Computed values

| compound | space group | system | lab value | functional | remark | atomic volume [Å^3/atom] |
|---|---|---|---|---|---|---|
| TiAl3-type Pd3In | I4/mmm | started as I4/mmm (form 2) | - | revPBE | - | 16.9 |
| PbCaHf$_2$O$_6$ | P4/mmm, tetragonal | - | - | PET-MAD-S 1.6 (machine-learned potential) | - | 13.8 |
| CdHgTe$_2$ | P$\bar{4}$m2, tetragonal | - | - | DFT (PBEsol) | - | 34.2 |
| CdI2-type SnSe$_2$ | - | (0001)-plane biaxial strain: +1% | unstrained SnSe2 (P-3m1): volume = 25.73 Å³/atom (diffraction) | PBE+D3(BJ) | - | 25.7 |
| WHf$_2$SiO$_8$ | Pm, monoclinic | - | - | DFT (PBEsol) | - | 10.9 |
| W$_2$Nb$_2$Si$_3$Ge | Pmm2, orthorhombic | - | - | MS2 | - | 15.4 |
| PtCo3SiGe3 | Pm | - | - | DFT (PBEsol) | - | 13.2 |
| B3N2As | P3m1 | - | - | GFN1-xTB (tight binding) | - | 8.4 |
| CsPbClBr$_2$ | P4/mmm, tetragonal | - | - | PBE+D3 | - | 40.3 |
| BaSrMn$_2$O$_6$ | P$\bar{6}$m2, hexagonal | +2.4% [1$\bar{1}$00] uniaxial strain | - | DFT (PBE) | not the ground state | 13.6 |
| Ti$_3$Nb$_2$Al$_3$ | P6$_3$/mcm, hexagonal | (10$\bar{1}$0)-plane biaxial strain: +1.5% | - | PET-MAD-S 1.6 (machine-learned potential) | - | 17.7 |
| tetragonal perovskite BaTiO$_3$ | - | pressure: 7.5 GPa | BaTiO3 (P4mm) at ambient pressure: volume = 12.86 Å³/atom (diffraction) | DFT (PBEsol) | - | 12.1 |